Simulation summary

- Bi2Te3-type In2Te3 (R-3m, no. 166), atomically thin sheet, 3-layer: LDA (remark: doubtful) density of states within about 0.2 eV of the Fermi energy 0.337 states/eV per atom
- SnSSe (P3m1, no. 156), atomically thin sheet, 2-layer: HSE computed energy gap 1.61 eV; vs measured: SnSSe (alloy, P-3m1): band gap 1.59 eV (nanostructure, diffuse reflectance)
- GaInO3 (R-3), (0001) surface, 14.1 Å film: PBE+D4 electron affinity (EA) 4.35 eV
- CuPdSi4 (R-3m, no. 166): r2SCAN+rVV10 V/N 15.2 Å³ per atom
- BeGeAs2 (P3m1, no. 156), neutral V(Be), 36-atom cell, chemical potentials of the pure elements: PET-OMat-S (machine-learned potential) formation enthalpy 2.10 eV
- Rh (Fm-3m, no. 225), (111) surface plane, 8.8 Å thick film: GGA-PBEsol density of states within about 0.2 eV of the Fermi energy 1.609 states/eV per atom
- Ru5Ir (R32), Cu substituting for Ir, 1 in 4: PET-OMat-S (machine-learned potential) substitutional energy 1.26 eV
- m-HfO2, (010) surface plane, 10.4 Å thick film: MACE-MPA-0+D3(BJ) (machine-learned potential) surface energy γ 2.81 J/m2
- Ta2Nb5WC2N6 (I4mm): GGA-PBE computed energy gap 0.00 eV
- CaLaCu4Ge4 (C2/m), (010) surface, 4.2 Å film: GGA-PBE computed energy gap 0.00 eV
- HfTe2, atomically thin sheet: r2SCAN+rVV10 computed energy gap 0.00 eV
- Fe3Mn (P-6m2, no. 187), (11-20) surface plane, 6.1 Å thick film: PW91 (remark: doubtful: it includes the strain energy of another functional's geometry) surface energy γ 3.94 J/m2
- Si4GeC3 (P-43m), As substituting for Ge, 1 in 4: r²SCAN density of states within about 0.4 eV of the Fermi energy 0.042 states/eV per atom
- Bi2SbTe3 (P3m1, no. 156), neutral V(Sb) (6-fold site), 36-atom cell, chemical potentials of the pure elements: PBE+D3 (remark: doubtful: it includes the strain energy of another functional's geometry) formation enthalpy 1.57 eV
- Ba3SnTi2O9 (Cmm2), neutral Ba vacancy (site 2 of 2), 30-atom cell, from the pure elements: GGA-PBEsol (remark: doubtful) formation enthalpy 9.09 eV
- TiZrSi4 (Amm2, no. 38), (010) surface plane, 5.4 Å thick film: GGA-PBE (remark: doubtful: it includes the strain energy of another functional's geometry) surface energy γ 1.99 J/m2
- TiZr2N3 (P-3m1, no. 164): GGA-PBEsol density of states within about 0.4 eV of the Fermi energy 0.347 states/eV per atom
- SiO2 (Cc, no. 9): GGA-PBEsol V/N 15.5 Å³ per atom; vs measured: volume 14.74 Å³/atom (diffraction)
- MgCdS2 (P3m1, no. 156), neutral V(S) (next to 3 Cd and 1 Mg), 36-atom cell, chemical potentials of the pure elements: GGA-PBE formation enthalpy 2.57 eV
- WGeSi (I4mm, no. 107), neutral Ge(Si), periodic cell with 27 atoms: PW91 density of states within about 0.4 eV of the Fermi energy 0.197 states/eV per atom
- ZnCdO2 (P3m1, no. 156), (11-20) surface plane, 10.1 Å thick film: HSE03 electron affinity (EA) 4.62 eV
- SnGeBi2Sb2Se8, atomically thin sheet: LDA (remark: doubtful) work function φ 5.58 eV
- Ti2GeSi3 (P2/c, no. 13), (001) surface plane, 4.3 Å thick film: PET-OMat-S (machine-learned potential) surface energy γ 1.50 J/m2
- SnGe5Si2 (R3m), neutral Si-on-Ge antisite (site 4 of 5), 32-atom cell: LDA density of states within about 0.4 eV of the Fermi energy 0.078 states/eV per atom
- Al2GaSb2As (P3m1, no. 156), neutral Ga(i), periodic cell with 24 atoms: GGA-PBE computed HOMO-LUMO energy gap ΔEHL 0.000 eV
- AgP2BiS6, Si(P) (site 1 of 2) in a sheet, on 1 of 6 sublattice sites: GGA-PBE (remark: doubtful) net spin magnetic moment per cell 0.498 μB, largest atomic spin magnetic moment 0.039 μB
- MnB2 (P6/mmm): GGA-PBEsol lattice constant a 2.987 Å, c-axis lattice parameter 2.881 Å; vs measured: a = 3.007, c = 3.037 Å (AlB2 type)
- D019 Ti3Sn (P63/mmc), (0001) surface, 7.0 Å film: PW91 (remark: doubtful: it includes the strain energy of another functional's geometry) surface energy γ 1.57 J/m2
- SrCaTi2O6 (I-42m), (100) surface, 10.8 Å film: MACE-MPA-0 (machine-learned potential) surface energy γ 0.84 J/m2
- GeCSi6 (R3, no. 146), Sb(Ge), on 1 of 4 sublattice sites: GGA-PBEsol (remark: doubtful: it includes the strain energy of another functional's geometry) substitutional energy 1.25 eV
- TiO2 (C2, no. 5), Al(Ti) (site 4 of 4), 12.5% Al-doped: GGA-PBEsol computed largest Eg near the Fermi energy 3.093 eV, computed HOMO-LUMO energy gap ΔEHL 0.444 eV; vs measured: undoped TiO2 (anatase, I41/amd): band gap 3.2 eV
- AlB3N2P2 (P21/m): r2SCAN+D3(BJ) mh* (harmonic average over directions) 0.445 m0